Calculated properties

Compound	Symmetry	System	Theory	Remark	Result	experiment
SrPbF4	R-3m	(11-20) surface, 4.2 Å film	GGA-PBE	-	electron affinity 1.56 eV	-
NbW	Cmmm	-	GGA-PBEsol	-	lattice constant a 3.203 Å; lattice constant b 4.514 Å; lattice constant c 4.537 Å; density 14.01 g/cm³; mean distance to the nearest neighbour 2.768 Å; shortest distance between two atoms 2.768 Å	-
HfSSe	P3m1	ultrathin sheet, 1 layer	LDA	doubtful: it includes the strain energy of another functional's geometry	formation energy -1.48 eV/atom	-
SiGe7	Amm2	B-for-Ge substitution (B_Ge) (site 2 of 5), 1 in 28	PET-MAD-S 1.6 (machine-learned potential)	-	substitution energy 0.62 eV	-
In2GaP3	I-4m2	(100) surface plane, 4.1 Å film	PBE+D3(BJ)	-	electron affinity 3.87 eV	-
zirconium titanate (ZrTiO4)	Pmc21	P-for-O substitution (P_O) (next to 2 Zr), 6.25% P	r²SCAN+rVV10	doubtful	computed widest gap near the Fermi level 1.192 eV	undoped ZrTiO4 (alloy, Pbcn): band gap 3.65 eV (diffuse reflectance at room temperature)
W4S7Te	P3m1	P-for-S substitution (P_S) (site 2 of 7), 1 in 21	PBE+D3(BJ)	doubtful	net spin moment of the cell 0.123 μB; largest spin moment on one atom 0.015 μB	-
TiNbInC	P-6m2	(11-20) surface plane, 6.3 Å film	r²SCAN	-	density of states within about 0.2 eV of the Fermi level 0.543 states/eV per atom	-
cubic strontium titanium oxide	-	neutral H interstitial defect (H_i), 40-atom cell	GGA-PBE	doubtful	largest spin moment on one atom 0.527 μB	-
chalcopyrite cadmium silicon arsenide	-	(110) surface plane, 4.2 Å film	GGA-PBE	-	computed band gap 1.02 eV	bulk CdSiAs2 (chalcopyrite, I-42d): band gap 1.55 eV (at Γ)
K2TaSbO6	P4/mmm	N-for-O substitution (N_O) (next to 1 Sb and 1 Ta), 16.7% N	TPSS	-	net spin moment of the cell 1 μB; largest spin moment on one atom 0.508 μB	-
Ti3TaAl8	Cm	-	GGA-PBE	-	density of states within about 0.4 eV of the Fermi level 0.436 states/eV per atom	-
Mg2Zn3Cd3O8	Pm	-	WC	-	formation energy -1.63 eV/atom	-
WTeSe	C2/m	ultrathin sheet, 2 layers	HSE06@PBE	-	electron affinity 3.34 eV	-
Li4AgCuSb2	R3m	-	r²SCAN+D4	-	mean electron effective mass 0.38 m_e	-
TiNbMoSi6	P2	neutral Nb-on-Ti antisite (Nb_Ti), 36-atom cell, from the pure elements	r²SCAN	-	formation energy 0.14 eV	-